Lu3Fe6Ni2Tl (space group P63/mmc) / PBE / maximum site-projected spin moment: 2.200 μB
VFeBr6, sheet, -0.8% biaxial strain in its plane / PBEsol (remark: not the ground state) / maximum site-projected spin moment: 1.743 μB / mean in-plane stress (σxx + σyy)/2 (negative in compression): 0.215 N/m
FePb2TaO6 (space group Fm-3m), keeping the ScPb2TaO6 lattice / PBEsol / maximum site-projected spin moment: 4.010 μB; vs lab value: unstrained FePb2TaO6 (alloy, R3m): ordered moment = 3.08 μB (for Fe, 10 K, neutron powder diffraction)
Mn4Hf2Si5 (space group Ibam) / PBE / maximum site-projected spin moment: 1.870 μB